We ran r2SCAN on substitutional Rh on the Co site (Rh_Co) in FeCoAl2 [No. 123] (substitution level 1/8) (remark: doubtful) and found that its lattice parameter a is 4.084 Å, its length of lattice vector c is 2.854 Å, its ⟨d⟩ from the doped site to its 8 NNs is 2.531 Å and its atomic volume change ΔΩ/Ω0 is 1.109 %. We ran r2SCAN on Ti5NbCN5 [No. 156] and found that its lattice parameter a is 3.016 Å and its length of lattice vector c is 14.92 Å. We ran r2SCAN on Ge substituting for Ga (4-fold site) in KGa3 [F222] (1 in 18) and found that its lattice parameter a is 8.721 Å, its lattice parameter b is 8.896 Å, its length of lattice vector c is 14.73 Å, its ⟨d⟩ from the doped site to its 4 NNs is 2.498 Å and its atomic volume change ΔΩ/Ω0 is -0.068 %. When IrIn2 [No. 225] is calculated with r2SCAN, the lattice parameter a is 6.354 Å, the ρ_calc is 10.92 g cm⁻³, the avg. NN distance rNN is 2.751 Å and the Ir–neighbour distance averaged over the 8 closest atoms is 2.751 Å. When Fe substituting for Ni (next to 2 Co, 8 Ni and 2 Pd) in Co7Pd4Ni5 [Pmm2] (10% Fe) is calculated with PBEsol, the lattice parameter a is 2.572 Å, the lattice parameter b is 4.120 Å, the length of lattice vector c is 17.55 Å, the ⟨d⟩ from the doped site to its 12 NNs is 2.517 Å and the atomic volume change ΔΩ/Ω0 is 0.266 %. We ran r2SCAN on substitutional Sb on the Te site (Sb_Te) (site 3 of 6) in Mg2BeCd3Te6 [No. 156] (4.17% Sb substitution) and found that its lattice parameter a is 4.495 Å, its length of lattice vector c is 22.42 Å, its ⟨d⟩ from the doped site to its 4 NNs is 2.781 Å and its atomic volume change ΔΩ/Ω0 is -0.024 %. We ran r2SCAN on Li substituting for In in wurtzite InAs [P63mc] (1 in 18) and found that its lattice parameter a is 4.283 Å, its length of lattice vector c is 7.090 Å, its ⟨d⟩ from the doped site to its 4 NNs is 2.523 Å and its atomic volume change ΔΩ/Ω0 is -1.110 %. When TmAg2In [Fm-3m] is calculated with PBEsol, the lattice parameter a is 6.893 Å, the ρ_calc is 10.13 g cm⁻³, the avg. NN distance rNN is 2.985 Å and the minimum atomic pair distance r_min is 2.985 Å. When it is measured, a = 6.867 Å (powder). When V4AlC2 [No. 63] is calculated with r2SCAN, the lattice parameter a is 3.034 Å, the lattice parameter b is 9.913 Å and the length of lattice vector c is 10.49 Å. We ran r2SCAN on TiPd2Sb [No. 123] and found that its lattice parameter a is 4.023 Å and its length of lattice vector c is 4.115 Å. We ran r2SCAN on GeSi11 [No. 42] and found that its lattice parameter a is 3.858 Å, its lattice parameter b is 9.422 Å and its length of lattice vector c is 28.37 Å. When substitutional P on the O site (P_O) (6-fold site) in Na4NpO5 [No. 87] (substitution level 1/20) is calculated with PBEsol, the lattice parameter a is 7.653 Å, the length of lattice vector c is 4.721 Å, the ⟨d⟩ from the doped site to its 6 NNs is 2.590 Å and the atomic volume change ΔΩ/Ω0 is 6.327 %. When ZrPd6Zn [No. 123] is calculated with r2SCAN, the lattice parameter a is 5.611 Å and the length of lattice vector c is 3.891 Å. We ran r2SCAN on Cu2InAlTe4 [No. 121] and found that its lattice parameter a is 6.132 Å, its length of lattice vector c is 12.26 Å, its ρ_calc is 5.616 g cm⁻³, its avg. NN distance rNN is 2.620 Å and its Cu–neighbour distance averaged over the 4 closest atoms is 2.582 Å. We ran PBEsol on RuCo4Cu9 [P-6m2] and found that its lattice parameter a is 2.504 Å and its length of lattice vector c is 29.16 Å. When Cd substituting for Hg in Ag2HgGeSe2Te2 [C2] (1 in 4) is calculated with r2SCAN, the lattice parameter a is 13.68 Å, the lattice parameter b is 6.150 Å, the length of lattice vector c is 6.130 Å, the ⟨d⟩ from the doped site to its 4 NNs is 2.789 Å and the atomic volume change ΔΩ/Ω0 is -0.023 %.